Computed values

GFN1-xTB (tight binding) gives BN (Fmm2) (+3.6% shear strain between [001] and [010]) a calculated bandgap of 3.79 eV. As measured, unstrained BN (phase not stated) has a band gap of 6.0 eV (indirect).
r2SCAN predicts that monoclinic YLaSeS (Cm, no. 8) has a mean density of states in a window of roughly ±0.4 eV centred on EF of 0.444 states/eV per atom.
HSE06 gives In5P2As2Sb (Imm2) a calculated bandgap of 0.49 eV.
revPBE0 predicts that Ba6Se3Te2S (C2/m) has a V/N of 39.1 A^3/atom.
LDA gives triclinic ordered AlTe0.75Se0.25At (P1, no. 1) (at 0.5 GPa) a V/N of 33.6 A^3/atom.
PBEsol predicts that CsKRbBiF6 (R3) has a C44 of 11.76 GPa, a maximum zone-centre phonon frequency ω_max of the modelled cell of 430.0 cm⁻¹, a ν_VRH of 0.320, a longitudinal sound velocity vl (polycrystalline) of 2.943 km s⁻¹, a transverse elastic wave velocity in the polycrystal of 1.513 km s⁻¹ and a ΘD (elastic) of 181.4 K.
PET-MAD-S 1.6 (machine-learned potential) predicts that SnPtSe4 (Imma) has a bulk elastic modulus of 40 GPa.
HISS+SOC predicts that monoclinic barium metaniobate (C2/m, no. 12) (-1.6% uniaxial strain along [001]) has a V/N of 15.3 A^3/atom. In experiments on unstrained BaNb2O6 (P21/c), the volume is 13.86 Å³/atom (diffraction).
HSEsol predicts that hexagonal Cu3Ir (P6_3/mmc, no. 194) has a mean density of states in a window of roughly ±0.2 eV centred on EF of 0.516 states/eV per atom.
TM predicts that trigonal Rb3ClBr2 (P-3m1, no. 164) has a calculated minimum direct band gap of 4.420 eV.
PBEsol gives tetragonal ordered Rb0.5K0.5CdCl2Br (I4/mmm, no. 139) a formation enthalpy of -1.42 eV per atom.
PBEsol gives orthorhombic PdNi5Ti2 (C222, no. 21) (remark: doubtful: it relaxed to a cell whose proportions differ from the given one's by over 8%) a longitudinal sound velocity vl (polycrystalline) of 6.167 km s⁻¹, a transverse elastic wave velocity in the polycrystal of 3.206 km s⁻¹ and a ΘD (elastic) of 467.6 K.
HSE06@PBE gives K3Bi (P63/mmc) (on the lattice of K3Sb) a calculated bandgap of 0.68 eV.
PBEsol predicts that tetragonal ordered Sn2.5Ge0.5C2 (I-4, no. 82) has a transverse elastic wave velocity in the polycrystal of 3.246 km s⁻¹ and a ΘD (elastic) of 409.1 K.
r2SCAN gives orthorhombic RuMo (Pmmn, no. 59) a mean density of states in a window of roughly ±0.2 eV centred on EF of 0.840 states/eV per atom and an average vF of 4.421 10⁵ m/s.
PBEsol predicts that hexagonal Ba3B2Sn3O12 (P-62m, no. 189) has a V/N of 13.8 A^3/atom.